According to LDA, cubic intermetallic EuCu (Pm-3m) has a net moment of 3.52 μB/atom.

At the PBEsol level, tetragonal RuSrO3 (I4/mcm) (+2.25% biaxial (001) strain at constant perpendicular cell length) shows a net moment of 0.33 μB/atom. In the lab, unstrained RuSrO3 (orthorhombic distorted perovskite (GdFeO3 type), Pnma) shows a saturation moment per atom of 0.28 μB (high-field magnetization).